compound & symmetry & case & theory & cell volume per atom [Å^3/atom] & measured \\
\hline
PZT 50/50 & I4mm, no. 107 & - & SevenNet-0 (machine-learned potential) & 14 & - \\
SnBaCO & P3m1, no. 156 & - & PW91 & 21 & - \\
Al$_{2}$RuBiS$_{6}$ & R3, no. 146 & at 5 GPa & GGA-PBEsol & 18 & - \\
ordered In$_{0.75}$Ga$_{0.25}$P & P$\bar{4}$m2, no. 115 & - & MACE-MPA-0+D3(BJ) (machine-learned potential) & 24 & - \\
ZB gallium arsenide & - & - & GGA-PBE & 24 & volume 22.59 Å³/atom (diffraction) \\
Ru4Pt2NiAl7 & P4mm & -1.6% uniaxial strain along [110] & GGA-PBEsol & 13 & - \\
CrWGe$_{2}$Si$_{2}$ & Amm2, no. 38 & +2% biaxial strain in the (001) plane & r2SCAN+SOC & 14 & - \\
MgCdZn4O6 & Cm & - & CHGNet 0.3.0 (machine-learned potential) & 13 & - \\